Computed values

GGA-PBE run on (11-20) ordered AlP0.5As0.5 surface in P3m1, 5.9 Å slab finished: E_vac − E_CBM = 4.60 eV
PBE+D3(BJ) run on SrAgAs in P63/mmc, (11-20) surface, 8.9 Å film finished: E_vac − E_CBM = 3.32 eV
LDA run on ordered GaSe0.5S0.5 in P3m1, two-dimensional structure, 2 layers thick (remark: doubtful) finished: E_vac − E_CBM = 3.75 eV
PBEsol+D3 run on 4H-SnS2 in P6_3mc, two-dimensional structure, 1L finished: E_vac − E_CBM = 5.54 eV; vs experiment: SnS2 (P-3m1): electron affinity = 4.2 eV
GGA-PBE run on (11-20) GaAl2P2As surface in P3m1, 3.9 Å slab finished: E_vac − E_CBM = 3.54 eV
r²SCAN+D3(BJ)-ATM run on Hf2ZrSe6 in P-31m, sheet, 3 layers finished: E_vac − E_CBM = 5.08 eV
SCAN run on (001) Cd2P3I surface in C2/c, 11.1 Å slab finished: E_vac − E_CBM = 4.98 eV
GGA-PBEsol run on Cd5S4Se in Imm2, (100) surface, 6.2 Å film finished: E_vac − E_CBM = 4.12 eV
WC run on (010) β-TaNO surface, 7.6 Å slab finished: E_vac − E_CBM = 2.54 eV
BLYP+D3 run on Sb2Se3 in Pnma, sheet, 1 layer finished: E_vac − E_CBM = 4.32 eV; vs experiment: Sb2Se3 (Pnma): electron affinity = 4.15 eV
PBE+D3 run on tetradymite-type Sb2SeTe2, two-dimensional structure, 1L finished: E_vac − E_CBM = 4.21 eV
r²SCAN run on (010) monoclinic Cu2GeS3 surface in Cc, 11.1 Å slab finished: E_vac − E_CBM = 4.56 eV
GGA-PBEsol run on (010) NbVO5 surface in Cm, 9.3 Å slab finished: E_vac − E_CBM = 5.04 eV
GGA-PBEsol run on SiP, neutral Si-on-P antisite (site 1 of 3) in a sheet, 36-atom cell (remark: doubtful) finished: E_vac − E_CBM = 5.12 eV
r²SCAN run on (001) rock-salt PbSe surface in Fm-3m, 15.6 Å slab finished: E_vac − E_CBM = 3.59 eV; vs experiment: PbSe (Fm-3m): electron affinity = 4.2 eV
revPBE run on zinc-blende CdSe in F-43m, (110) surface, 11.0 Å film finished: E_vac − E_CBM = 4.32 eV; vs experiment: CdSe (wurtzite, P63mc): electron affinity = 4.95 eV (300 K)
r²SCAN run on (11-20) ordered In0.8Al0.2P0.6Sb0.4 surface in R3m, 8.6 Å slab finished: E_vac − E_CBM = 3.89 eV
r²SCAN run on β-Sn3N4 in P63/m, (0001) surface, 8.6 Å film finished: E_vac − E_CBM = 5.61 eV
GGA-PBE run on SiSSe, two-dimensional structure (remark: doubtful) finished: E_vac − E_CBM = 5.04 eV
HSE06@PBE run on SnGe3S2Se2 in Pm, sheet, 1 layer (remark: doubtful) finished: E_vac − E_CBM = 3.21 eV
GGA-PBE run on YScInN3 in Imm2, (010) surface, 7.1 Å film finished: E_vac − E_CBM = 2.69 eV
GGA-PBE run on (010) In3AsSb2 surface in Imm2, 20.3 Å slab finished: E_vac − E_CBM = 4.49 eV
GGA-PBEsol run on (11-20) ZnSiN2 surface in R3m, 7.7 Å slab finished: E_vac − E_CBM = 4.34 eV
GGA-PBE run on (100) SnO2 surface in I4/m, 16.2 Å slab finished: E_vac − E_CBM = 6.50 eV; vs experiment: SnO2 (P42/mnm): electron affinity = 4.8 eV
LDA run on hexagonal MoTe2, two-dimensional structure, 2 layers thick finished: E_vac − E_CBM = 4.12 eV; vs experiment: MoTe2 (P63/mmc): electron affinity = 4.14 eV (film, 5.6 nm, UPS valence edge combined with the Tauc gap)
r²SCAN+rVV10 run on (110) ordered Sc0.5In0.5N surface in P4/mmm, 4.5 Å slab finished: E_vac − E_CBM = 3.61 eV
HSE run on alpha-V2O5 in Pmmn, sheet, 2 layers finished: E_vac − E_CBM = 6.44 eV; vs experiment: V2O5 (Pmmn): electron affinity = 6.46 eV
GGA-PBE run on (111) Si surface, 12.5 Å slab, dangling bonds saturated with H finished: E_vac − E_CBM = 3.78 eV
PW91 run on (11-20) Li2TaSbO6 surface in R-3, 5.2 Å slab finished: E_vac − E_CBM = 4.19 eV
GGA-PBEsol run on Si3CGe2 in P3m1, (11-20) surface, 3.6 Å film finished: E_vac − E_CBM = 4.41 eV
LDA run on (110) chalcopyrite MgSiP2 surface, 16.2 Å slab finished: E_vac − E_CBM = 4.53 eV
PBE+D3(BJ) run on (10-10) AlN surface, 5.4 Å slab finished: E_vac − E_CBM = 3.02 eV; vs experiment: AlN (wurtzite, P63mc): electron affinity = 1.9 eV (298 K)